First-principles data

Y3Sc2SiTe5 (C2/m)
functional: PET-OMat-S (machine-learned potential)
cell volume per atom: 30 Å3/atom

diamond cubic Si (Fd-3m)
functional: AM05
cell volume per atom: 20 Å3/atom
lab value: volume = 20.02 Å³/atom (diffraction)

Pd3Ni3Ag2AuSn6 (R3, No. 146)
functional: TM
remark: doubtful: it includes the strain energy of another functional's geometry
E_f: -0.3 eV per atom

barium zirconate (I4/mcm, No. 140), [100], [001] shear strain component = +2.25%
functional: HSE06 hybrid DFT
calculated smallest valence-to-conduction band gap at the same k-point: 4.775 eV
median of the optical transition energies: 9.889 eV
lab value: unstrained BaZrO3 (cubic perovskite, Pm-3m): smallest direct gap = 5.3 eV (Gamma-Gamma)

W5Te8 (C2/m), +1.5% uniaxial strain along [001]
functional: r2SCAN meta-GGA
density of states within about 0.4 eV of the Fermi energy: 0.538 states/eV per atom
total energy per atom referenced to zero strain: 1.976 meV/atom
uniaxial stress (tension positive): 1.704 GPa

Zr2Ti2C3 (C2/m, No. 12)
functional: BLYP
density of states within about 0.2 eV of the Fermi energy: 0.456 states/eV per atom

RuOCl2 (Immm, No. 71), at a pressure of 2 GPa
functional: r2SCAN+rVV10
density of states within about 0.2 eV of the Fermi energy: 0.239 states/eV per atom
mean magnitude of the group velocity on the Fermi surface: 7.365 10⁵ m/s

Sb4Se3 (R-3m)
functional: r2SCAN+rVV10
E_f: -0.2 eV per atom

zinc metasilicate (R3c, No. 161)
functional: DFT (PBEsol)
conduction-band effective mass: 0.32 m₀

Au2Ag3 (P2/m, No. 10)
functional: SevenNet-l3i5 (machine-learned potential)
cell volume per atom: 18 Å3/atom

C8H12S4 (P-1)
functional: HSE06+D3
remark: doubtful: two programs disagree under rVV10
unit-cell parameter b: 6.796 Å

GeSb2Se4 (I-4m2, No. 119)
functional: DFT (PBEsol)
cell volume per atom: 25 Å3/atom